First-principles data

- Bi2Se2Te (space group R3m): HSE06+D3 theoretical smallest direct gap 0.825 eV [observed: Bi2Se2Te (alloy, R-3m): band gap = 0.25 eV (ARPES at 10-80 K)]
- C2HgN2O2 (space group Cmce, no. 64): HSE06+D3 theoretical smallest direct gap 5.068 eV [observed: optical gap = 4.4 eV (optical measurement)]
- C3H20Cl2N2O5Pt (space group P-1, no. 2), at a pressure of 2 GPa: DD-r²SCANH theoretical smallest direct gap 5.578 eV
- B3BaCa3LiN6 (space group R-3m, no. 166), cell parameters taken from LiBaSr3B3N6: PBEsol theoretical smallest direct gap 2.761 eV
- MoO8V2 (space group Cmm2, no. 35), (010)-plane biaxial strain: -1%: evGW0@PBEsol theoretical smallest direct gap 2.867 eV
- Pt2S5SeTi (space group Cm, no. 8), +1.5% strain applied along the [100] axis: HSE06+D3(BJ) theoretical smallest direct gap 1.429 eV
- AsCdGe2MgP3 (space group P1, no. 1): HSE06 theoretical smallest direct gap 1.941 eV, median energy of the optical transitions 4.692 eV
- Ba3La3O9Y (space group R3, no. 146): SCAN+rVV10 theoretical smallest direct gap 3.371 eV
- SiH4 (space group I-43m): mBJ theoretical smallest direct gap 9.844 eV
- HfTiSe4 (space group C2): HSE06+D3(BJ) theoretical smallest direct gap 0.597 eV
- lime (calcium oxide): AM05 theoretical smallest direct gap 3.975 eV [observed: smallest direct gap = 6.88 eV (NaCl type, single crystal, 2 K, direct gap at X point)]
- CsH4PtRb (space group I-4m2, no. 119), +2% strain applied along the [100] axis: HSE06 theoretical smallest direct gap 3.689 eV, energy relative to the unstrained cell 0.330 meV/atom, uniaxial stress, positive in tension 0.231 GPa
- C6F4I2 (space group P21/c, no. 14): HSE06+D3 theoretical smallest direct gap 4.032 eV
- chalcopyrite copper gallium sulfide (space group I-42d, no. 122), +0.75% strain applied along the [100] axis: HSE06 theoretical smallest direct gap 2.188 eV, hole mass (harmonic mean over directions) 0.506 m_e, energy relative to the unstrained cell 0.168 meV/atom, uniaxial stress, positive in tension 0.477 GPa [observed: unstrained CuGaS2 (chalcopyrite, I-42d): band gap = 2.53 eV (298 K, direct), hole mass = 0.69 m_e]
- BaScAlO4 (space group Imma): r2SCAN theoretical smallest direct gap 3.486 eV
- SrYAuS3 (space group Cmcm): revM11 theoretical smallest direct gap 7.595 eV
- BeGeLiNaSe4 (space group I-4, no. 82), uniaxial [001] strain of +1%, laterally clamped: HSE06 theoretical smallest direct gap 3.456 eV, hole mass (harmonic mean over directions) 0.611 m_e, energy relative to the unstrained cell 0.245 meV/atom, uniaxial stress, positive in tension 0.384 GPa
- O6PdPtSe2 (space group P-1, no. 2), uniaxial [001] strain of -3%, laterally clamped: B1WC theoretical smallest direct gap 2.630 eV
- tetragonal strontium molybdate, at a pressure of 12 GPa: vdW-DF2 theoretical smallest direct gap 3.485 eV
- LiGeBiTe3 (space group P3m1): HSE06 theoretical smallest direct gap 1.399 eV, shear modulus (Hill average) 14.92 GPa, Young's modulus (Hill average) 38.86 GPa, elastic constant C11 71.20 GPa, elastic constant C12 21.18 GPa, elastic constant C13 17.86 GPa
- FeSi-type RuSi (space group P213), +0.8% uniaxial strain along [110]: LDA theoretical smallest direct gap 0.310 eV [observed: unstrained RuSi (P213): band gap = 0.26 eV (electrical transport)]
- BCuS2 (space group P21, no. 4), +0.75% strain applied along the [001] axis: DD-RSH-CAM theoretical smallest direct gap 2.610 eV [observed: unstrained BCuS2 (I-42d): band gap = 3.61 eV (powder, UV-Vis diffuse reflectance)]
- bcc Ar (space group Im-3m), at 6 GPa: HISS theoretical smallest direct gap 11.97 eV [observed: Ar (solid, Fm-3m) at ambient pressure: band gap = 13.85 eV (exciton series limit, solidified gas, electron energy loss)]
- Zr2Mo3WO16 (space group P1): HSEsol theoretical smallest direct gap 4.419 eV